DFT results

the rutile germanium(IV) oxide (100) surface (No. 136) (slab thickness = 8.9 Å) was studied in rigid-ion Morse (force field), where its surface energy equals 2.10 J/m2. Within PBE+D3, SnCdSiGeO$_7$ (No. 1) is found to have a mean electron mass of 0.30 m_e. the ordered NiSb$_{0.5}$As$_{0.5}$ (11$\bar{2}$0) surface (No. 187) (slab thickness = 11.3 Å) was studied in MACE-MPA-0 (machine-learned potential), where its surface energy equals 0.86 J/m2. An Au-on-Zn substitution in ZnAg$_2$ (No. 139) (1 out of 9) was studied in PBE, where its lattice constant a equals 2.926 Å, its lattice constant c equals 11.85 Å, its mean distance from the doped site to its 12 nearest neighbours equals 2.859 Å and its change in volume per atom equals 0.978 %. Sn$_4$AlInP$_2$ (No. 187) was studied in PBEsol, where its volume equals 23.4 Å³/atom. Within PBEsol, Ti3Cr2N5 (C2/m) is found to have a shortest distance between two atoms of 1.993 Å. A two-dimensional structure of cadmium dichloride (CdCl$_2$) (No. 115) (1 ML) was studied in PBE+D3 (remark: doubtful: it includes the strain energy of another functional's geometry), where its energy of formation equals -1.08 eV/atom. Within SevenNet-l3i5 (machine-learned potential), GeCSi8 (P1) is found to have an energy of mixing from GeSi4 and CSi4 in the Cm structure of 57.95 meV/atom. A two-dimensional structure of PtZrHf$_2$S$_8$ was studied in HSE06, where its ionization energy equals 6.77 eV. Within PBE, RhCu2 (I4/mmm) is found to have an energy of formation of 0.07 eV/atom. Within WC, a neutral Sb-on-As antisite in ordered GaAs$_{0.5}$Sb$_{0.5}$ (No. 156) (36 atoms per supercell, pure elements as reference) (remark: doubtful: it includes the strain energy of another functional's geometry) is found to have a defect formation energy of 0.22 eV. Within PBE, the ordered Mg$_{0.5}$Zn$_{0.5}$F$_2$ (100) surface (No. 113) (slab thickness = 9.5 Å) is found to have an electron affinity of 4.38 eV. Within PBE0@PBE, the M'-type yttrium orthotantalate (010) surface (slab thickness = 11.1 Å) is found to have a theoretical smallest direct gap of 6.879 eV. In experiments on bulk YTaO4 (C2/c), the optical gap is 5.0 eV (single crystal, absorption edge from Tauc plots of polarized transmittance). Al$_6$Ni (No. 166) was studied in PET-OMat-S (machine-learned potential), where its energy of formation equals -0.13 eV/atom. Within PBEsol, a neutral In-site vacancy in CuPt-ordered In$_{0.5}$Ga$_{0.5}$As (28 atoms per supercell) (remark: doubtful) is found to have a net spin moment of the cell of 0.171 μB and a largest spin moment on one atom of 0.030 μB. Within r2SCAN, ScHf$_3$N$_4$ (No. 221) is found to have an energy of formation of -2.01 eV/atom.